1. 2H-WTe2 (P63/mmc), sheet, 1 layer: HSE06@PBE calculated band-gap energy 1.53 eV; vs expt.: WTe2 (1T' monolayer, Pmn21): band gap = 0.06 eV (monolayer, film, doped, ARPES)